Calculated properties

crystal & symmetry & case & theory & result & experiment \\
\hline
Li1 O3 Os1 & R3c & with the lattice vectors of LiNbO3 & r2SCAN & density of states N(E) averaged over approximately EF ± 0.2 eV 0.632 states/eV per atom & - \\
Be1 Si1 Ti1 & P6_3/mmc & - & TPSS & density of states N(E) averaged over approximately EF ± 0.2 eV 0.272 states/eV per atom & - \\
Co1 Sc2 & I4/mcm & - & PBE & density of states N(E) averaged over approximately EF ± 0.2 eV 1.237 states/eV per atom & - \\
AuCu3-type YIn3 & Pm-3m & - & LDA & density of states N(E) averaged over approximately EF ± 0.2 eV 0.431 states/eV per atom; ⟨vF⟩ 7.274 10⁵ m/s & - \\
B19 MoPt & - & +2.25% biaxial strain parallel to (010) & PBE & density of states N(E) averaged over approximately EF ± 0.2 eV 0.752 states/eV per atom; ⟨vF⟩ 3.817 10⁵ m/s; E(ε) − E(0) 27.53 meV/atom; average in-plane stress (tensile positive) 12.26 GPa & - \\
Ge3 Ta1 & I4/mmm & - & LDA & density of states N(E) averaged over approximately EF ± 0.2 eV 0.687 states/eV per atom; ⟨vF⟩ 5.529 10⁵ m/s & - \\
L12 PtCu3 & - & - & r2SCAN & density of states N(E) averaged over approximately EF ± 0.2 eV 0.409 states/eV per atom; ⟨vF⟩ 5.624 10⁵ m/s; orientationally averaged unscreened plasma frequency 6.798 eV; orientation-averaged ρλ product 8.816 10⁻¹⁶ Ω m² & - \\
cubic ZrN & - & +3.6% biaxial strain parallel to (001) & r2SCAN & density of states N(E) averaged over approximately EF ± 0.2 eV 0.338 states/eV per atom; ⟨vF⟩ 9.936 10⁵ m/s; orientationally averaged unscreened plasma frequency 8.494 eV; ωp (basal plane) 8.291 eV; intraband plasma energy for polarisation parallel to the c axis 8.886 eV; orientation-averaged ρλ product 7.059 10⁻¹⁶ Ω m² & ZrN (Fm-3m): plasma energy = 8.07 eV (film, 295 K, Drude-Lorentz fit to published optical spectra), plasma energy = 7.66 eV (film, 295 K, Drude-Lorentz fit to published optical spectra) \\
HfNbTiN3 & I4mm & - & r²SCAN+SOC & density of states N(E) averaged over approximately EF ± 0.2 eV 0.318 states/eV per atom & - \\
Ti2WAl5 & P4/mmm & - & PBE & density of states N(E) averaged over approximately EF ± 0.2 eV 0.521 states/eV per atom & - \\
O2 Os1 & P4_2/mnm & at a pressure of 10 GPa & PBE & density of states N(E) averaged over approximately EF ± 0.2 eV 0.447 states/eV per atom & - \\
perovskite-type LuRh3B & - & with the lattice vectors of ScRh3B & PBEsol & density of states N(E) averaged over approximately EF ± 0.2 eV 0.618 states/eV per atom; orientationally averaged unscreened plasma frequency 3.932 eV; orientation-averaged ρλ product 11.70 10⁻¹⁶ Ω m² & - \\